Calculated properties

Crystal  Space group  System  Theory  Remark  Result  lab value
Sc3AlAsS3  Immm  -  DFT-r2SCAN  -  E_form -1.62 eV atom⁻¹  -
MoReB2  Amm2, no. 38  with the lattice vectors of ReCrB2  DFT-r2SCAN  -  D(E) averaged from about 0.2 eV below to about 0.2 eV above EF 0.369 states/eV per atom; mean Fermi speed 7.184 10⁵ m/s  -
w-boron nitride  P63mc, no. 186  -2.4% strain applied along the [1-100] axis  DFT-r2SCAN  -  atomic volume 5.8 Å3/atom  unstrained BN (F-43m): volume 5.91 Å³/atom (diffraction)
SnPb3S4  P4/mmm, no. 123  -  HISS  -  computed minimum vertical band gap 0.363 eV  -
PtRh2W3  P3m1, no. 156  -  LDA+SOC  -  D(E) averaged from about 0.2 eV below to about 0.2 eV above EF 0.931 states/eV per atom  -
silicon diselenide  I-42d, no. 122  -  LAK  doubtful: it includes the strain energy of another functional's geometry  E_form -0.45 eV atom⁻¹  SiSe2 (Ibam): formation enthalpy -180 kJ/mol (298 K, thermochemical tables)
AuNaS3  C2/c, no. 15  -  PET-OMat-S (machine-learned potential)  -  lowest zone-center optical phonon frequency (negative if imaginary) -29.07 cm⁻¹  -
CuRuHf2  P4/mmm, no. 123  -  MS-PBEl  -  D(E) averaged from about 0.2 eV below to about 0.2 eV above EF 0.668 states/eV per atom; mean Fermi speed 3.705 10⁵ m/s  -